Mg2AgLa (#225) / LDA (remark: doubtful: it includes the strain energy of another functional's geometry) / mixing energy relative to Mg3La and Ag3La in the Fm-3m structure 19.55 meV per atom
CuTaS3 (#62) / GGA-PBEsol / volume per atom 19 Å3/atom; vs measured: volume = 19.80 Å³/atom (diffraction)
Nb2CSn MAX phase (P63/mmc), neutral C interstitial, 32-atom cell, from the pure elements / PET-OMat-S (machine-learned potential) / defect formation energy 3.2 eV
Sc2InAl2N5 (#166) / PET-OMat-S (machine-learned potential) / Voigt–Reuss–Hill shear modulus 120.6 GPa / Hill-averaged Young's modulus 301.2 GPa / elastic stiffness coefficient c11 388.0 GPa / elastic stiffness coefficient c12 134.4 GPa / elastic stiffness coefficient c13 78.33 GPa / elastic stiffness coefficient c33 439.1 GPa
3C-GaP, (1 1 0) surface, 9.6 Å thick film / PBEsol+D3(BJ) / calculated band gap 0.8 eV; vs measured: bulk GaP (F-43m): band gap = 2.26 eV (approximate)
TaWMoS6 (#8), freestanding sheet, 1 ML / r2SCAN+rVV10 / WF 5.9 eV
CoCu4 (#12), (1 0 0) surface, 11.0 Å thick film / WC / magnetic moment per atom 0.3 μ_B/atom
PtPdGeSi (#11) / PET-OMat-S (machine-learned potential) / B0 139 GPa
Na2LiCo3O6 (#12), (1 0 0) surface, 6.3 Å thick film / LDA+U / calculated band gap 1.3 eV
Ag2NiSn (P4/nmm) / r2SCAN+rVV10 / near-Fermi-level density of states (DOS, window half-width ≈ 0.4 eV) 0.420 states/eV per atom
ReSTe (#119), point defect H_i^0, vs. pure elements, 24 atoms/cell / GGA-PBE / defect formation energy 1.4 eV
PdTaNbS6, point defect V_S^0 (site 5 of 6) in a sheet, 27 atoms/cell / LDA / WF 5.5 eV
TaMo (#65), (1 0 0) surface, 6.5 Å thick film / EAM (force field) / surface energy σ 2.5 J/m2
LiAsSe2 (#12), point defect V_Se^0 (6-fold site), vs. pure elements, 32 atoms/cell / GGA-PBE (remark: doubtful: it includes the strain energy of another functional's geometry) / defect formation energy 0.8 eV
sodalite-type Ca4Al6O12S (#217) / HSE06 / calculated widest band gap in the vicinity of the Fermi level 4.919 eV / calculated ε(lowest unoccupied) − ε(highest occupied) 4.919 eV
t-Te, (0001) surface, 9.9 Å thick film / HSE06 / WF 4.7 eV; vs measured: Te (P3121): work function = 4.7 eV (polycrystal, preferred literature value)
BPS4 (#23), point defect V_P^0, referenced to the elemental phases, 36 atoms per supercell, biaxial ε∥ = +2.4% in (001) / r2SCAN+D3(BJ) (remark: doubtful: it includes the strain energy of another functional's geometry) / defect formation energy 2.9 eV
AgCuNiSn (#216), point defect Sb_Sn, site fraction 1/8 / GGA-PBEsol / substitution energy 0.3 eV
Sb4S3Se3 (#10), freestanding sheet, 2-layer stack / PBE+D3(BJ) / CBM effective mass 0.14 m0
SnSi4C5 (#160), point defect Sn_i^0, vs. pure elements, 30 atoms/cell / GGA-PBE / defect formation energy 9.1 eV
zinc-blende AlP (F-43m), Ga substituting for Al, 1 in 16 / GGA-PBE (remark: doubtful) / substitution energy 0.4 eV
Sn2Si4C3Ge3 (P3m1), neutral Sn vacancy (4-fold site), 36-atom cell, from the pure elements / SCAN (remark: doubtful: it includes the strain energy of another functional's geometry) / defect formation energy 4.5 eV
PbF2 (#92) / GGA-PBEsol / volume per atom 18 Å3/atom; vs measured: PbF2 (Fm-3m): volume = 17.46 Å³/atom (diffraction)
Cu3VSe3S (#160) / GGA-PBE / crystal density 4.846 g/cm³ / mean NN distance 2.300 Å / lattice parameter a 7.835 Å / unit-cell edge length c 9.874 Å / average distance between S and its 4 nearest neighbours 2.271 Å / average distance between Se and its 4 nearest neighbours 2.413 Å